DFT results

| formula | space group | theory | remark | result | experimental value |
|---|---|---|---|---|---|
| La$_{2}$MgO$_{4}$ | Cmce | r²SCAN+rVV10 | - | total magnetic moment per atom 0.00 μB/atom | - |
| MgBe$_{2}$AlN$_{3}$ | P6$_{3}$mc | r2SCAN | without LO-TO splitting | highest phonon wavenumber at q = 0 (without LO–TO splitting) 1089 cm-1 | - |
| ordered In$_{0.25}$Ga$_{0.75}$Se | Pm | r²SCAN+rVV10 | - | formation energy -0.66 eV atom⁻¹ | - |
| K$_{3}$I$_{2}$ | P-3m1 | PBE | - | calculated density 2.28 g/cc; E$_{compound}$ − E$_{competing}$ phases 43 meV atom⁻¹; atomisation energy per atom 2.21 eV atom⁻¹; D(E$_{F}$) 0.21 per eV per atom | - |
| ordered CuPSe$_{0.5}$S$_{0.5}$ | P2$_{1}$ | DD-r²SCANH with spin-orbit coupling | - | offset of the lowest direct gap above the band gap computed with DD-r²SCANH 0.00 eV | - |
| KCu4S3 | Cmcm | PBE | - | formation energy -0.40 eV atom⁻¹ | - |
| TiBeSi | P6$_{3}$/mmc | r2SCAN | - | min. plasma freq. over all directions 3.07 eV; maximum plasma frequency over all directions 3.79 eV; r.m.s. velocity on the Fermi surface 4.80 10⁵ m/s; ρλ figure of merit 21.9 10⁻¹⁶ Ω m²; ρλ along the best axis 17.4 10⁻¹⁶ Ω m²; (ρλ)_max (worst axis) 25.2 10⁻¹⁶ Ω m² | - |
| SeOF$_{2}$ | Pca2$_{1}$ | r²SCAN+rVV10 | - | volume per atom 15.6 Å³/atom | volume = 16.44 Å³/atom (diffraction) |
| Ba$_{2}$SnPoO$_{6}$ | Fm-3m | HSE06 | - | calculated E$_{g}$ 2.58 eV | - |
| ScBeAlSi2 | P3m1 | r2SCAN | - | volume per atom 17.2 Å³/atom | - |
| SrZr$_{4}$(AsO$_{4}$)$_{6}$ | R-3 | r2SCAN | - | calculated density 3.80 g/cc; E$_{compound}$ − E$_{competing}$ phases -4 meV atom⁻¹; atomisation energy per atom 5.47 eV atom⁻¹ | - |
| NaMoO2(AsO4) | Pca21 | r2SCAN | - | maximum electromechanical coupling coefficient k_t² 0.0 %; maximum longitudinal piezoelectric strain coefficient 0.5 pC/N; piezoelectric coefficient e$_{33}$ along the direction of its maximum 0.03 C/m2; largest thin-film transverse piezoelectric coefficient e31,f 0.04 C/m2; g$_{33}$,max 5.3 mV m/N; maximum energy harvesting figure of merit e$_{31}$,f²/ε 0.0 GPa | - |
| GaSbO$_{4}$ | Pmn2$_{1}$ | HSE06 | - | formation energy -1.49 eV atom⁻¹ | - |
| KMg2In4 | P4/mmm | PBEsol | - | square-wire resistivity ρ (w = 8 nm, T = 300 K) 16.2 μΩ-cm | - |
| Li$_{2}$MnZr$_{2}$I$_{12}$ | P-31m | a learned potential, quasi-harmonic to first order, on a structure that the potential relaxed and DFT didn't | - | average linear thermal expansion coefficient at 300 K (machine-learning potential) 33.5 10⁻⁶/K; average Grüneisen parameter at 300 K from a machine-learning potential 1.44; thermal pressure coefficient αK_T at 300 K (MLIP) 1.65 MPa/K; lattice thermal expansion coefficient (1/a)(da/dT) at 300 K with an ML potential 36.4 10⁻⁶/K; linear thermal expansivity parallel to b at T = 300 K (machine-learned force field) 36.4 10⁻⁶/K; coefficient of linear thermal expansion parallel to c at 300 K (machine learning force field) 27.7 10⁻⁶/K | - |
| AuGa$_{8}$ | R-3m | r2SCAN | - | calculated density 7.54 g/cc; E$_{compound}$ − E$_{competing}$ phases 145 meV atom⁻¹; atomisation energy per atom 2.83 eV atom⁻¹; D(E$_{F}$) 0.40 per eV per atom | - |